DFT results

Calculations on TaNbC (space group P3m1) with r²SCAN yield a ΔHf of -0.68 eV per atom.
With LDA, we obtain for a tantalum-on-niobium substitution (Ta_Nb) in rocksalt NbC (1 in 16) an electronic density of states near the Fermi level (within about 0.4 eV) of 0.369 states/eV per atom.
With HSE06@PBE, we obtain for trigonal Ga₄Se₃S (space group P3m1, No. 156) a calculated largest energy gap near the Fermi level of 1.728 eV and a calculated HOMO-LUMO energy gap ΔEHL of 1.728 eV.
In the lab, HfTiO4 (orthorhombic, Pbcn) shows an optical gap of 3.42 eV (nanostructure, nanocrystalline sputtered film, allowed indirect transition, optical transmission). Calculations on a palladium-on-titanium substitution (Pd_Ti) in orthorhombic HfTiO₄ (space group Pmma, No. 51) (25% Pd) with PBE yield a calculated largest energy gap near the Fermi level of 1.023 eV and a calculated HOMO-LUMO energy gap ΔEHL of 1.023 eV.
With revPBE+D3(BJ)+SOC, we obtain for rhombohedral PbSiCS (space group R3m, No. 160) an average electron effective mass of 0.26 m₀.
With GFN1-xTB (tight binding), we obtain for triclinic SnPbGe₂Si₂₀ (space group P1, No. 1) a volume per atom of 23.2 Å³/atom.
With LDA, we obtain for a neutral selenium vacancy defect (Vac_Se) in trigonal Mo₂SeTe₃ (space group P3m1, No. 156) (24-atom cell) a total spin magnetic moment of the cell of 0.000 μ_B and a maximum site-projected spin moment of 0.000 μ_B.
Calculations on a neutral niobium vacancy defect (Vac_Nb) (next to 6 Se) in trigonal Nb₂SSe₃ (space group P3m1, No. 156) (24-atom cell, from the pure elements) with r2SCAN+D3(BJ) yield an E_f of 4.60 eV.
With r²SCAN, we obtain for a neutral O vacancy (site 1 of 5) in TaNbO5 (space group Immm) (42-atom cell, from the pure elements) an E_f of 5.50 eV.
Calculations on a trigonal LiGaS₂(11-20) slab (space group P3m1, No. 156) (7.6 Å film) with PBE0@PBE yield an ionisation energy of 7.18 eV.
In experiments on NbN (Fm-3m), the volume is 10.57 Å³/atom (diffraction). With PET-OMAD-S (machine-learned potential), we obtain for tetragonal NbN (space group I4₁md, No. 109) a volume per atom of 10.7 Å³/atom.
Calculations on an alpha-Ta₂C(10-10) slab (8.1 Å film) with PBE yield an average nearest-neighbor distance of 2.152 Å, a film thickness (nucleus to nucleus) of 6.757 Å and a shortest interatomic distance of 2.104 Å.
Calculations on the (100) surface of Mo2CSi (space group Pmn21) (7.5 Å film) with r²SCAN yield an electron work function of 4.43 eV.
With vdW-DF2, we obtain for a sheet of TiSnSe4 (space group P2/m) (1 layer) an electronic density of states near the Fermi level (within about 0.2 eV) of 0.261 states/eV per atom.
Experiment gives undoped SbO2 (phase not stated) an optical gap of 2.95 eV (UV spectroscopy). With PBEsol, we obtain for a germanium-on-antimony substitution (Ge_Sb) (4-fold site) in beta-SbO₂ (space group C2/c, No. 15) (1 in 12) a calculated largest energy gap near the Fermi level of 1.109 eV and a calculated HOMO-LUMO energy gap ΔEHL of 0.679 eV.
With PBE, we obtain for the (010) surface of FeCoB (space group Pbcm) (7.5 Å film) a magnetization M of 1.06 μ_B/atom.